Computed values

When ordered Hf₀.₅Zr₀.₅N (R3̄m) (wavelength: 633, thickness: 10) is calculated with DFT (r2SCAN), the CIELAB b* is 6, the C* is 7, the solar absorptance of a flat surface is 38 %, the daylight transmittance at a film thickness of 10 nm is 26 %, the hyperbolic window width ΔE is 0.00 eV and the absolute reflectance anisotropy between polarizations at 633 nm is 30 points.

When Ti₄ScN₄ (I4/m) (spin-orbit: if heavy) is calculated with isotropic Eliashberg theory in r²SCAN, the r2SCAN superconducting transition temperature from isotropic Eliashberg theory including any spin-orbit correction is 0.5 K.

When Ca3LaHfTa3O14 (R-3m) (start: r²SCAN, carriers: holes) is calculated with G0W0@r²SCAN, with spin-orbit coupling where it matters, averaged at 300 K, over all directions, the average hole effective mass (G0W0) is 2.52 m₀.

When CuYSi₂ (Cmcm) is calculated with r²SCAN+rVV10, the formation energy is -0.64 eV/atom.

When TaLuRa₂O₆ (Fm3̄m) (gap: own, wavelength: 266, thickness: 500) is calculated with r²SCAN with independent particles and PBE0's gap, at 266 nm, the index of refraction at λ = 266 nm (if hν is below the direct bandgap) is 2.18 and the refractive-index anisotropy Δn at 266 nm (when below the direct energy gap) is 0.000.

When Li2CN2 (R-3) is calculated with hybrid DFT (HSE06), the calculated min. direct gap is 4.72 eV.

When TiCdCu₂S₄ (Pc) is calculated with DFT (r2SCAN), the energy relative to competing phases is 37 meV atom⁻¹.

When the (010) surface plane of SnBa (Cmcm) is calculated with DFT (r2SCAN), the work function Φ is 1.74 eV.

We ran DFT (r2SCAN) on Ba2GeP4 (I-42d) and found that its shear modulus G is 28 GPa and its Young's modulus is 70 GPa.

We ran hybrid DFT (HSE06) on HgGaAlGeAs4 (Pc) and found that its calculated bandgap is 0.93 eV.

We ran r²SCAN+rVV10 on RuMg₂LiH₇ (P6₃/mmc) and found that its volume per atom is 9.1 A^3/atom. Experimentally, it has a volume of 9.28 Å³/atom (diffraction).

We ran DFT (r2SCAN) on HfZrRuPtSnTe (Pmm2) and found that its volume per atom is 21.2 A^3/atom.

We ran r²SCAN+rVV10 on ordered Sn₀.₅Si₀.₅As (R3m) and found that its calculated bandgap is 0.00 eV.

When Ca₂Mg₂CN₄ (R3̄m) is calculated with an optimally tuned hybrid (PBE-based), the excess of the minimum direct energy gap over Eg as predicted by the optimally tuned hybrid is 0.16 eV, the tuned SR EXX fraction is 22.7 % and the quadratic spread of the Wannier function used to tune the functional is 1.81 Å².

When the (10-1) surface of Na4InGa3Bi2Sb14 (Pm) is calculated with r²SCAN+rVV10 (remark: may be polar), the γ_surf is 0.55 J/m2.

We ran DFT (r2SCAN) on lithium metaborate (Pna2₁) (temperature: 300) and found that its phonon thermal conductivity along the c axis at room temperature from r2SCAN Boltzmann transport calculations is 38.18 W/mK.